When ordered Ga0.5Al0.5N (Cm) (-0.8% biaxial strain in the (001) plane) is calculated with r2SCAN meta-GGA, the volume is 10.8 Å³/atom.
When wurtzite ZnPo is calculated with DFT (PBEsol), the volume is 31.0 Å³/atom. When ZnPo (F-43m) is measured, the volume is 31.39 Å³/atom (diffraction).
When ordered Ge0.125Si0.875 (Cm) is calculated with GFN1-xTB (tight binding), the volume is 22.3 Å³/atom.
When simple cubic Sb is calculated with r2SCAN+rVV10, the volume is 29.2 Å³/atom. In experiments on it, the volume is 31.55 Å³/atom (diffraction).
We ran r2SCAN meta-GGA on HfWCSi (R3m) (at 20 GPa) and found that its volume is 13.1 Å³/atom.
When TiTa4Mo intermetallic (F-43m) is calculated with AM05, the volume is 17.9 Å³/atom.
When TaSn intermetallic (I4/mmm) is calculated with PET-MAD-S 1.6 (machine-learned potential), the volume is 22.4 Å³/atom.
When VNbCN (C2/m) (at 9 GPa) is calculated with DFT (PBEsol), the volume is 9.6 Å³/atom.
When ZrPt2Ni intermetallic (I4/mmm) is calculated with PET-OMat-S (machine-learned potential), the volume is 15.6 Å³/atom.
We ran DFT (PBEsol) on BaAgNiAl5 (C2) and found that its volume is 19.1 Å³/atom.
We ran SevenNet-l3i5 (machine-learned potential) on the cesium yttrium fluoride CsY2F7 (Cmmm) and found that its volume is 18.4 Å³/atom.
When RuGa2Al6 intermetallic (P-62m) is calculated with r2SCAN+rVV10, the volume is 15.7 Å³/atom.
When ZnGaAlS4 (I-4) is calculated with DFT-LDA, the volume is 19.7 Å³/atom.
We ran rVV10 on C6H8B2Te4 (P-1) and found that its volume is 16.1 Å³/atom.
We ran r2SCAN meta-GGA on Co2AuAl4 intermetallic (Imm2) and found that its volume is 13.5 Å³/atom.
When CaSbTe2F (P4/nmm) is calculated with rev-vdW-DF2, the volume is 27.0 Å³/atom.